* rock salt indium mononitride, [001] axis strained uniaxially by -0.75%: DFT (PBEsol) density of states within about 0.2 eV of the Fermi level 0.019 states/eV per atom, energy relative to the unstrained cell 0.511 meV/atom, uniaxial stress, positive in tension -1.623 GPa
* Co2Ag (I4/mmm, no. 139), -3.6% biaxial strain in (001), no Poisson relaxation: DFT (PBEsol) mean distance to the nearest neighbour 2.395 Å, shortest distance from Co to its first shell of neighbours 2.305 Å, longest distance from Co to its first shell of neighbours 2.305 Å
* ZrSi3C2Ge2 (R3m, no. 160), P = 8 GPa: DFT (PBEsol) density of states within about 0.2 eV of the Fermi level 0.359 states/eV per atom
* InS (indium(II) sulfide), nanosheet, constrained to the InSe lattice: SevenNet-0 (machine-learned potential) lowest optical phonon at the zone centre (negative if imaginary) -37.24 cm⁻¹
* K2V2OF10 (P2/c, no. 13): PBE+U formation energy -3.0 eV/atom
* Cu3Au-type HfRh3, -3.6% biaxial strain in (001), no Poisson relaxation: SevenNet-l3i5 (machine-learned potential) (remark: without LO-TO splitting) highest zone-center phonon frequency 221 cm-1
* W2SeTe3 (P3m1), at 6 GPa: MACE-MPA-0+D3(BJ) (machine-learned potential) volume 21 Å³/atom
* Al4SbAs3 (P-43m): DFT (PBE) volume 25 Å³/atom
* YSi2TaO8 (I-4m2, no. 119): r2SCAN meta-GGA (remark: doubtful: it includes the strain energy of another functional's geometry) formation energy -3.3 eV/atom
* NbC (columbium carbide) (Fm-3m, no. 225), constrained to the VC lattice: PET-OMAD-S (machine-learned potential) (remark: without LO-TO splitting) highest zone-center phonon frequency 811 cm-1
* GaAlNP (P3m1), +2% uniaxial strain along [0001]: B3LYP calculated band gap 0.0 eV
* Ru2CO (P-6m2, no. 187): MACE-MPA-0 (machine-learned potential) volume 10 Å³/atom
* AuAg2In (Fm-3m, no. 225): SCAN density of states within about 0.2 eV of the Fermi level 0.269 states/eV per atom, mean Fermi velocity 13.34 10⁵ m/s
* GaPSe4 (I-4, no. 82), biaxial ε∥ = -3.6%, (001) plane: GLLB-SC mean electron effective mass 0.75 m_e
* Ba2Hf2O5S (Pmmm, no. 47): DFT (PBE) density 7.389 g/cm³, mean distance to the nearest neighbour 2.289 Å, lattice constant a 4.170 Å, lattice constant b 4.777 Å, lattice constant c 8.388 Å, mean distance from the Hf site to its first shell of neighbours 2.074 Å
* orthorhombic perovskite barium metatitanate: DFT-LDA volume 12 Å³/atom; vs measured: volume = 12.85 Å³/atom (diffraction)